Simulation summary

At the HSE06 level, RbKO (F$\bar{4}$3m) shows a computed E$_{g}$ of 2.87 eV.
At the r2SCAN+rVV10 level, Ba$_{2}$PdHO$_{2}$ (Immm) shows a bulk modulus B$_{0}$ of 88 GPa.
When Zn (P63/mmc) is measured, the mean surface energy is 0.83 J/m² (at melting point). According to r2SCAN+rVV10, hexagonal close-packed zinc has an equilibrium crystal shape (ECS) elongation of 1, a flatness of the Wulff construction of 1.55, a relative area of the most exposed facet family in the Wulff construction of 36 %, an area-averaged γ of the equilibrium crystal shape (ECS) of 0.86 J/m2, a formation energy of a 5-nanometer particle of 0.101 eV atom⁻¹ and a sphericity of the Wulff shape of 0.90.
According to r²SCAN, Cs$_{4}$BaCaH$_{8}$ (Cmmm) (remark: without LO-TO splitting) has a highest optical phonon frequency at Γ of 1256 cm^-1.
At the r²SCAN level, AgVTeO$_{6}$ (P$\bar{3}$1c) shows a computed direct band gap of 0.42 eV.
According to r²SCAN, the (001) surface of La5Se5S2 (C2/m) has an adsorption energy of the undissociated NH$_{3}$ molecule with the r²SCAN meta-GGA of -0.97 eV.
At the r2SCAN+rVV10 level, Zn$_{2}$Al$_{3}$Sb$_{3}$Te$_{2}$ (Imm2) shows an ε$_{static}$ (point-charge screening) of 11.1.
In the lab, Li2ZnGeS4 (α, orthorhombic) shows a density of 2.922 g/cm³ (X-ray density). At the r²SCAN level, Li₂ZnGeS₄ (Pc) shows a ρ of 2.90 g/cm³, a formation energy ΔE$_{cp}$ relative to the most competing phases of -24 meV/atom and an energy of cohesion of 3.58 eV atom⁻¹.
According to r2SCAN, of the electrons alone, at long wavelengths, SrO$_{2}$ (strontium peroxide) (I4/mmm) has a refractive index anisotropy (Δn) of 0.082 and a real part of the refractive index of 1.761.
According to r²SCAN, LiRh$_{2}$Au$_{2}$In$_{7}$ (P$\bar{1}$) has an E$_{f}$ of -0.31 eV atom⁻¹.
At the r2SCAN+rVV10 level, MoAs$_{23}$Te$_{12}$Se$_{24}$ (Pm) shows a volume of 26.0 Å3/atom.
According to the study of adsorption in HSE06+D4 (starting from r2SCAN's structures), the (001) surface of NiMn4O5 (I4/m) (slab: large) has a ΔE$_{ads}$(CO) at the HSE06-D4 level of -0.32 eV.
At the r²SCAN level, Rb$_{3}$LaIrO$_{6}$ (C2) shows an E$_{f}$ of -1.71 eV atom⁻¹.
At the r²SCAN level, Si$_{30}$BC$_{28}$N (P3) shows a bulk modulus B$_{0}$ of 224 GPa.
At the r²SCAN level, the (100) surface of Ag3As2O7 (C2/c) shows a γ$_{surf}$ of 0.45 J/m2.
According to RPBE, the η2-CuAl(31$\bar{3}$) surface has a γ$_{surf}$ of 1.10 J/m2.
At the r²SCAN level, the CuGaTeS(110) surface (Cc) shows a γ$_{surf}$ of 0.44 J/m2.
At the r²SCAN level, LiAlC (P6$_{3}$mc) shows a ρ of 2.59 g/cm³, a formation energy ΔE$_{cp}$ relative to the most competing phases of 170 meV/atom and an energy of cohesion of 4.32 eV atom⁻¹.
At the r²SCAN level, Sc$_{4}$TaC$_{4}$ (C2/m) (remark: the magnetic order is undecided) shows a maximum local magnetic moment of 0.06 μ_B, a saturation magnetization of 0.09 T and a Fermi-level spin polarization magnitude of 35 %.
At the r²SCAN level, HfGaAlSi (I$\bar{4}$m2) shows a total magnetic moment per atom of 0.00 μB per atom.
At the a search for surface states (r2SCAN) level, YAsO$_{4}$ (yttrium arsenate) (Cmcm) (remark: may differ on a face or cut of like energy) shows a computed intrusion of empty surface bands into the bulk gap of 0.06 eV, a computed energy by which filled surface states extend into the bandgap of 0.18 eV and a computed total extent of surface states into the band gap of 0.24 eV.
According to RPBE, the Zr$_{4}$Pt$_{13}$Au$_{3}$(0001) surface (P$\bar{3}$m1) has a DFT-RPBE adsorption energy E$_{ads}$ of H of -0.17 eV.
At the r²SCAN level, BaFe$_{10}$Ge$_{5}$ (P4/m) shows an E$_{f}$ of -0.07 eV atom⁻¹.
According to HSE06, Zn$_{2}$VO$_{4}$ (Imma) has an E$_{f}$ of -1.98 eV atom⁻¹.
According to PBEsol, RbYPt$_{4}$ (R$\bar{3}$m) has a bulk modulus B$_{0}$ of 126 GPa.
At the r²SCAN level, hafnium copper boride (Hf₂CuB₃) (P3̄m1) shows a shear elastic modulus of 133 GPa and a tensile modulus of 325 GPa.
At the r2SCAN+D4 level, P$_{2}$S$_{7}$ (P$\bar{1}$) shows an E$_{f}$ of -0.17 eV atom⁻¹.
At the r²SCAN level, a neutral vacancy on the terbium sublattice in Tb$_{2}$MnSe$_{4}$ (Pnma) (remark: 4f moments left out) shows a change in net magnetic moment per vacancy of 0.15 μ_B.
At the r²SCAN level, the Hf$_{10}$B$_{5}$Se$_{6}$(0001) surface (P$\bar{3}$m1) shows an E$_{vac}$ − E$_{F}$ of 5.79 eV.
As measured, CaSn(BO3)2 (R-3) has a volume of 10.96 Å³/atom (diffraction). According to r2SCAN+rVV10, dolomite-type CaSn(BO$_{3}$)$_{2}$ has a volume of 10.9 Å3/atom.
At the HSE06 level, AsSe$_{2}$ (C2/m) shows a computed E$_{g}$ of 1.15 eV.
According to r²SCAN, CsK6Lu7Hf5O24 (C2/m) has a ρ of 6.38 g/cm³ and an energy of cohesion of 6.42 eV atom⁻¹.